| Compound | Space group | System | expt. | Theory | Remark | Result |
|---|---|---|---|---|---|---|
| columbite TiO₂ | - | - | a = 4.531, b = 5.501, c = 4.906 Å (powder, on the paper's own axes), density = 4350 kg/m³ (α-PbO2 type, theoretical density from unit cell) | HSE06 | - | lattice constant a 4.531 Å; lattice constant b 5.488 Å; lattice constant c 4.878 Å; density 4.373 g/cm³; mean distance to the nearest neighbour 1.865 Å; shortest distance between two atoms 1.865 Å |
| NiCu3Al2 | P3m1 | Zn substituting for Al (site 1 of 4), 8.33% Zn | - | PBEsol | - | spin polarisation near the Fermi level -5.47 %; largest spin moment on one atom 0.176 μB |
| Au3In | Pm-3m | neutral Au interstitial, 32-atom cell, Au-rich | - | OFR2 | doubtful: it includes the strain energy of another functional's geometry | formation energy 1.0 eV |
| ZrCr₂Al₄ | I4/mmm, tetragonal | neutral Cr vacancy defect (Vac_Cr), 28 atoms per supercell | - | r²SCAN | doubtful: the cells may differ in a second way, such as a distortion that only some of them made, so their differences needn't come from the stated change | density of states within about 0.4 eV of the Fermi level 0.454 states/eV per atom |
| Ca₂Pd₃Sn₂ | R3m, rhombohedral | neutral Ca vacancy defect (Vac_Ca) (13-fold site), 28 atoms per supercell | - | PBEsol | doubtful: the cell, or its vacuum, may be too small for this result | density of states within about 0.4 eV of the Fermi level 0.548 states/eV per atom |
| (100)-oriented Bi₃Sb₂Te₂ surface | C2/m, monoclinic | 14.4 Å thick film | - | PBEsol | - | surface energy 0.2 J/m2 |
| ScNb2O6 | P21/c | (010) surface, 4.8 Å film | - | HSE06 | doubtful: the k-points may have missed a band edge, or a crossing of bands | calculated smallest direct gap 0.517 eV |
| Mg₄Pt₂GaGe | - | film with its surfaces parallel to the (112̄0) planes, ≈11-Å-thick layer, indices in the ordered crystal's lattice basis | - | WC | - | work function 4.0 eV |
| (100)-oriented Cs₂CaCl₂I₂ surface | I4/mmm, tetragonal | 10.8 Å thick film | - | PBEsol+D3(BJ) | - | electron affinity 0.9 eV |
| Ir2Co2NiAl5 | P2/m | (110) surface, 5.3 Å film | - | HSE06 | doubtful: it includes the strain energy of another functional's geometry | surface energy 2.8 J/m2 |
| Pb₄SnSSe₄ | C2/m, monoclinic | - | - | HSE06 | - | volume 28 Å³/atom |
| ScCuOS | P4/nmm | (101) surface, 13.2 Å film | - | sX-LDA | doubtful: it includes the strain energy of another functional's geometry | surface energy 0.6 J/m2 |
| (010)-oriented alpha-PbO2-type MgF₂ surface | - | 11.1 Å thick film | - | LDA | - | ionization potential 8.9 eV |
| (001)-oriented Rb₄OBr₂ surface | I4/mmm, tetragonal | 8.5 Å thick film | - | LDA | - | ionization potential 2.3 eV |
| CuCoS2 | R-3m | - | - | r²SCAN+rVV10 | - | volume 16 Å³/atom |
| SrCa2As2P | Amm2 | - | - | BEEF-vdW | doubtful: it includes the strain energy of another functional's geometry | energy of mixing from Ca3As2P and Sr3As2P in the P-62m structure 10.96 meV/atom |